Within r2SCAN meta-GGA, the (110) surface of Li2BrI (space group I-42d) (10.7 Å film) is found to have an E_vac − E_CBM of 1.72 eV.

Bi at the Te position (site 1 of 3) in Sr6SeTe5 (space group C2/m) (site fraction 1/15) was studied in WC (remark: doubtful: it includes the strain energy of another functional's geometry), where its substitution energy E_sub equals 2.76 eV.

Within HISS, a sheet of ScTeI (space group Pmmn) (2 monolayers) is found to have an ionisation energy of 5.91 eV.

As2Se3 (space group Pnma) was studied in r2SCAN meta-GGA, where its V/N equals 26.3 Å³/atom. In experiments on As2Se3 (P21/c), the volume is 25.62 Å³/atom (diffraction).

A (110) film of PdNiCu4 (about 9 Å thick) was studied in DFT (PBEsol), where its length of lattice vector a equals 3.736 angstrom, its unit-cell parameter b equals 10.07 angstrom, its average nearest-neighbour interatomic distance equals 2.444 angstrom and its thickness d from the bottommost to the topmost atom equals 7.808 angstrom.

the (100) Ag5F4Br surface (space group I4/m) (3.9-Å-thick slab) was studied in BEEF-vdW, where its E_vac − E_CBM equals 4.63 eV.

Within HSE06 hybrid DFT, a neutral Ti vacancy in Hf3Ti3Ge2Si (space group P31m) (27-atom cell, from the pure elements) (remark: doubtful: it includes the strain energy of another functional's geometry) is found to have an energy of formation of 3.47 eV.

Within mBEEF, the (100) SrMgPdSi2 surface (space group I-4m2) (8.5-Å-thick slab) (remark: doubtful: it includes the strain energy of another functional's geometry) is found to have a surface energy per unit area of 1.04 J m⁻².

Within r2SCAN meta-GGA, the (100) surface of Pd5Au4Ag2 (space group P-1) (4.8 Å film) is found to have an E_vac − EF of 5.20 eV.

A neutral H interstitial in Fr3As (space group P63/mmc) (24-atom cell, from the pure elements) was studied in r2SCAN meta-GGA, where its energy of formation equals 0.16 eV.

Within DFT-LDA, As at the Si position in CrB-type YSi (space group Cmcm) (site fraction 1/16) is found to have a DOS within ~0.4 eV of EF of 0.539 states/eV per atom.

Within SevenNet-l3i5 (machine-learned potential), a neutral V vacancy in TaNb2VN4 (space group P3m1) (32-atom cell, from the pure elements) is found to have an energy of formation of 2.18 eV.

Within DFT-LDA, the (100) MgSc2Ge2 surface (space group P4/mbm) (13.9-Å-thick slab) is found to have a DOS within ~0.2 eV of EF of 0.435 states/eV per atom.

Within r2SCAN+D4, a sheet of InSbS (space group C2/m) (2 layers) is found to have an E_vac − E_CBM of 3.65 eV.

A neutral In interstitial in LaAgIn5 (space group P4/mmm) (28-atom cell, from the pure elements) was studied in vdW-DF-cx (remark: doubtful: it includes the strain energy of another functional's geometry), where its energy of formation equals 0.37 eV.

Within vdW-DF-cx, Sb substituting for Te in CuCo2Te4 (space group I41/amd) (1 in 16) is found to have a DOS within ~0.4 eV of EF of 0.481 states/eV per atom.

Within HSE06 hybrid DFT, In3AlNP3 (space group R3m) is found to have a calculated HOMO-LUMO energy gap ΔEHL of 0.000 eV.

Within HSE06 hybrid DFT, Ca2GaAl2 (space group C2/m) (remark: doubtful: it includes the strain energy of another functional's geometry) is found to have a ΔHf of -0.35 eV/atom.

Within GAM, a sheet of InGaSe3 (space group P21/m) (1 layer) (remark: doubtful: it includes the strain energy of another functional's geometry) is found to have a ΔHf of -0.37 eV/atom.

The (100) surface of CdZnS2 (space group Pmn21) (5.9 Å film) was studied in HSE06 hybrid DFT, where its ionisation energy equals 6.73 eV.

Within PET-OMat-S (machine-learned potential), the (10-10) surface of Hf6GeAs2 (space group P-62m) (12.4 Å film) is found to have a surface energy per unit area of 1.45 J m⁻².

Within SCAN+rVV10, the (11-20) AgBr3 surface (space group R-3m) (6.3-Å-thick slab) is found to have an E_vac − E_CBM of 5.51 eV.

the (11-20) Mg3TiRh4 surface (space group R-3m) (8.7-Å-thick slab) was studied in HSE06 hybrid DFT, where its DOS within ~0.2 eV of EF equals 0.322 states/eV per atom.

Within DFT (PBEsol), Al substituting for Ge in Ba5Ge2Bi (space group Fmmm) (1 in 8) is found to have a DOS within ~0.4 eV of EF of 0.639 states/eV per atom.